Calculated properties

Crystal & Symmetry & System & Functional & Remark & Result & experiment \\
\hline
FeNiGe2 & Pmc21 & -2.25% biaxial (001) strain at constant perpendicular cell length & DFT-PBEsol & - & density of states N(E) averaged over approximately E_F ± 0.2 eV 0.721 states/eV per atom; spin polarization P close to the Fermi level -52.41 %; largest local magnetic moment (spin contribution) 1.154 μ_B & - \\
Tl5VO4 & Pmn21 & - & PBE+U & - & largest local magnetic moment (spin contribution) 0.000 μ_B & - \\
SeS2 & C2 & (010)-plane biaxial strain: +2% & GW (G₀W₀@PBE) & - & computed electronic band gap 1.88 eV & - \\
Cu2HfVO4 & P4/mmm & - & WC & - & density of states N(E) averaged over approximately E_F ± 0.2 eV 0.338 states/eV per atom; spin polarization P close to the Fermi level 33.86 %; largest local magnetic moment (spin contribution) 1.956 μ_B & - \\
BSb & - & sheet & DFT-PBEsol & - & electron affinity 4.26 eV & - \\
ordered In0.25Ga0.75Te & P3m1 & -1% axial strain in the [1-100] direction & DFT (LDA) & doubtful: the gap is so narrow that the bands may be crossed or inverted & computed minimum vertical band gap 0.213 eV & - \\
TiRuO3 & R3c & - & LAK & doubtful: it includes the strain energy of another functional's geometry & formation energy per atom -2.34 eV/atom & - \\
Nb4WC2N3 & P-6m2 & - & MACE-MPA-0 (machine-learned potential) & - & formation energy per atom -0.68 eV/atom & - \\
Ag2GeO2 & C2/c & - & MACE-MPA-0 (machine-learned potential) & - & frequency of the lowest Γ-point optical mode (negative values denote imaginary frequencies) 28.64 1/cm & - \\
CaCu5-type LaNi5 & P6/mmm & +1% biaxial (0001) strain at constant perpendicular cell length & DFT (LDA) & - & density of states N(E) averaged over approximately E_F ± 0.2 eV 1.022 states/eV per atom; spin polarization P close to the Fermi level -24.66 %; largest local magnetic moment (spin contribution) 0.288 μ_B; total energy per atom referenced to zero strain 3.213 meV per atom; half-trace of the in-plane stress tensor (compression negative) 3.668 GPa & - \\
ordered Hf0.75Zr0.25S2 & P-4m2 & at 12 GPa & PBE0 & - & computed electronic band gap 2.00 eV & - \\
AgInBi & Imm2 & +2% axial strain in the [010] direction & PET-OMat-S (machine-learned potential) & - & average volume per atom 25.8 Å³ per atom & - \\
ordered AlAs0.5P0.5 & P21/m & - & DFT-PBE & - & formation energy per atom -0.28 eV/atom & - \\
FeSi-type RuSi & P213 & - & DFT-PBE & - & computed minimum vertical band gap 0.321 eV & band gap = 0.31 eV (activated resistivity) \\
NaLaTi2O6 & I-42m & - & DFT-PBE & doubtful & directional harmonic mean hole mass ⟨1/m_h*⟩⁻¹ 2.030 m0 & - \\
TiIrO4 & Cmmm & - & PW91 & - & density of states N(E) averaged over approximately E_F ± 0.2 eV 0.391 states/eV per atom; modulus of rigidity (Hill average) 96.03 GPa; E_VRH 254.8 GPa & - \\
B1 ZrN & - & - & LAK & doubtful: it includes the strain energy of another functional's geometry & formation energy per atom -1.79 eV/atom & formation enthalpy = -368.4 kJ/mol (298 K) \\
WSSe & - & sheet & DFT-PBEsol & - & m_e* 0.47 m0 & - \\
Ge4SSe7 & C2 & - & DFT (r2SCAN) & - & computed minimum vertical band gap 2.316 eV & - \\
beta-Li3VO4 & - & +1.5% biaxial (001) strain at constant perpendicular cell length & DFT (LDA) & - & computed electronic band gap 3.91 eV & unstrained Li3VO4 (Pmn21): optical gap = 3.87 eV (single crystal, UV-visible transmission edge) \\
Fe2RhCo & Cmmm & - & DFT (r2SCAN) & - & magnetic moment 2.26 μ_B/atom & - \\
Li4CaSe2I2 & P4/mmm & - & DFT-PBEsol & - & computed electronic band gap 2.32 eV & - \\
zinc-blende AlP & F-43m & -0.8% biaxial strain in the (110) plane & GW (G₀W₀@LDA) & - & computed electronic band gap 2.32 eV & unstrained AlP (F-43m): band gap = 2.45 eV (300 K, indirect absorption edge) \\
Ti4CN3 & Pm-3m & at 5 GPa & DFT (r2SCAN) & - & frequency of the lowest Γ-point optical mode (negative values denote imaginary frequencies) 283.5 1/cm & - \\
ordered Mg0.75Cd0.125Zn0.125O & P2/m & (010)-plane biaxial strain: +1% & HSE06@PBE & - & computed electronic band gap 4.29 eV & - \\
Ti2ZrSnO8 & I-4 & +2.4% axial strain in the [001] direction & DFT-PBEsol & - & average volume per atom 10.8 Å³ per atom & - \\
TiO2 & Fd-3m & (001)-plane biaxial strain: +0.75% & rSCAN & - & computed electronic band gap 3.95 eV & unstrained TiO2 (phase not stated): band gap = 3.2 eV \\
rutile GeO2 & - & initial structure: rutile & DFT-PBE & - & lattice parameter a 4.486 Å; cell length c 2.908 Å; mass density 5.937 g/cc; average nearest-neighbor distance ⟨d_NN⟩ 1.901 Å; shortest Ge–X distance (X any atom) 1.901 Å & a = 4.396 Å (298 K, X-ray powder diffraction), density = 6.3 g/cm³ (tetragonal) \\
Ga4PAs3 & P3m1 & at 1.5 GPa & DFT-PBE & - & relative volume variation -2.199 % & - \\
BiI & P63/mmc & - & PBE+D3(BJ) & doubtful & density of states N(E) averaged over approximately E_F ± 0.2 eV 1.047 states/eV per atom & - \\
Li7AgO4 & P-43m & - & DFT-PBE & - & mass density 3.189 g/cc; average nearest-neighbor distance ⟨d_NN⟩ 2.051 Å; lattice parameter a 4.860 Å; average Ag-site bond length (10 nearest neighbors) 2.367 Å & - \\
LaAu & Cmcm & (001)-plane biaxial strain: +1% & DFT (r2SCAN) & - & average volume per atom 27.9 Å³ per atom & - \\